First-principles data

LiTl₂InF₆ (#225), -1% [001] uniaxial strain
functional: GGA-PBE
remark: without LO-TO splitting
maximum zone-center phonon frequency (no LO-TO splitting): 452 cm⁻¹

GeSnN2 (R-3m), at 7.5 GPa
functional: r²SCAN
lattice constant a: 3.249 Å
length of lattice vector c: 16.27 Å
ρ_calc: 7.348 g cm⁻³
average nearest-neighbour interatomic distance: 2.269 Å

Cu (Fm-3m)
functional: DFT-LDA
mean atomic volume: 10.9 Å³ per atom
measured: volume = 11.49 Å³/atom (180 K, diffraction)

Hf₂ZrO₆ (#139), under 8 GPa pressure
functional: SevenNet-l3i5 (machine-learned potential)
mean atomic volume: 10.7 Å³ per atom

Al₂TaSbO₈ (#8)
functional: GGA-PBE
theoretical minimum vertical band gap: 3.140 eV

SnTe (#221)
functional: AM05
density of electronic states g(E) within roughly 0.2 eV on either side of the Fermi level: 0.676 states/eV per atom
⟨vF⟩: 7.510 10⁵ m/s

Co4HfZrSi4 (C2/m), +1.5% uniaxial strain along [001], other dimensions held
functional: PET-OMat-S (machine-learned potential)
E_strained − E_unstrained: 2.615 meV atom⁻¹
applied uniaxial stress (σ > 0 for tension): 4.151 GPa

Si₅C₃Ge₂ (#119)
functional: PBE+SOC
density of electronic states g(E) within roughly 0.2 eV on either side of the Fermi level: 0.209 states/eV per atom